DFT results

Formula, Symmetry, Case, Method, Remark, Result, lab value
BaAuH3, R3m, -, r2SCAN+rVV10, -, theoretical direct band gap 2.818 eV, -
wurtzite AlP, P63mc, at 3 GPa, DFT (PBEsol), -, theoretical direct band gap 2.418 eV, AlP (F-43m) at ambient pressure: smallest direct gap = 3.62 eV
MgCu2SiTe4, I-42m, -, TPSSh, -, theoretical direct band gap 1.476 eV, -
Cs2KCo3Se6, C2/m, "+2.4% biaxial strain in (100), no Poisson relaxation", HSE06 hybrid DFT, -, theoretical direct band gap 1.702 eV; strain-induced change in total energy 9.962 meV per atom; mean in-plane stress σ_∥ (positive = tensile) 2.749 GPa, -
CaSbO2Cl, P21/m, biaxially strained by +1% in the (001) plane, GW (G₀W₀@HSE06), -, theoretical direct band gap 5.874 eV, -
weberite-type La3TaO7, -, uniaxial strain ∥ [010]: -3%, r2SCAN0+SOC, -, theoretical direct band gap 5.979 eV, "unstrained La3TaO7 (orthorhombic weberite, Cmcm): band gap = 4.6 eV"
α-RbN3, I4/mcm, -, HISS+SOC, -, theoretical direct band gap 6.071 eV, -
Ba4SSe3, P4/mmm, -, r2SCAN meta-GGA, -, theoretical direct band gap 2.372 eV, -
LaHS2, P21/m, "[100] axis strained by -3%, remaining dimensions unchanged", HSE06 hybrid DFT, -, "theoretical direct band gap 3.354 eV; strain-induced change in total energy 5.690 meV per atom; σ (uniaxial, tension positive) -2.790 GPa", -
hafnium oxide (HfO2), Pmn21, +3.38% shear deformation between [100] and [010], HISS+SOC, -, theoretical direct band gap 6.509 eV, "unstrained HfO2 (monoclinic, P21/c): smallest direct gap = 5.61 eV (powder, 300 K, diffuse reflectance)"
Zr2PbGeS6Se2, Cm, at a pressure of 3 GPa, PBEsol0, -, theoretical direct band gap 1.784 eV, -
SrBeSbH, P3m1, -, DD-PBE0, -, theoretical direct band gap 2.724 eV, -
Cs6OTe2, P-3m1, -, DD-RSH-CAM, -, theoretical direct band gap 3.493 eV, -
Ge4S2SeTe, Cm, at a pressure of 2 GPa, DFT (PBEsol), doubtful: the gap is so narrow that the bands may be crossed or inverted, theoretical direct band gap 0.066 eV, -
MgHfIrAl, F-43m, -, OFR2, -, theoretical direct band gap 1.491 eV, -
hexagonal chromium disilicide, -, biaxially strained by -3% in the (0001) plane, DD-r2SCANH, -, theoretical direct band gap 1.221 eV, unstrained CrSi2 (P6222): smallest direct gap = 0.67 eV (optical absorption)
MgZnSSe, R3m, biaxially strained by +1.5% in the (10-10) plane, HSE06 hybrid DFT, -, theoretical direct band gap 2.580 eV, -
TlLiZn3O4, Cm, in the TlLiCd3O4 lattice, DD-r2SCANH+SOC, "doubtful: a control may not isolate what it is meant to, or may not be quite as described", theoretical direct band gap 3.734 eV, -
Fr2AgAsCl6, Fm-3m, -, DFT (PBEsol), -, theoretical direct band gap 2.231 eV, -
CaAu2SiSTe3, Cm, -, evGW@r2SCAN, -, theoretical direct band gap 1.502 eV, -
orthorhombic cadmium diphosphide, -, "[010] axis strained by -1.5%, remaining dimensions unchanged", r2SCAN50, -, theoretical direct band gap 4.664 eV, "unstrained CdP2 (P43212): band gap = 2.06 eV (single crystal, 300 K)"
Sr2Ga2Al2TeS7, Cm, uniaxial strain ∥ [100]: +2.4%, HSE06 hybrid DFT, -, theoretical direct band gap 3.786 eV, -
Si2GeSn, Cm, "-1.5% uniaxial strain along [010], other dimensions held", HSE06 hybrid DFT, -, "theoretical direct band gap 0.734 eV; strain-induced change in total energy 2.438 meV per atom; σ (uniaxial, tension positive) -2.114 GPa", -
vacancy-ordered double perovskite rubidium hexachlorostannate, -, uniaxial strain ∥ [001]: +2%, HSE06 hybrid DFT, -, theoretical direct band gap 3.841 eV, "unstrained Rb2SnCl6 (Fm-3m): optical gap = 4.42 eV (powder, diffuse reflectance)"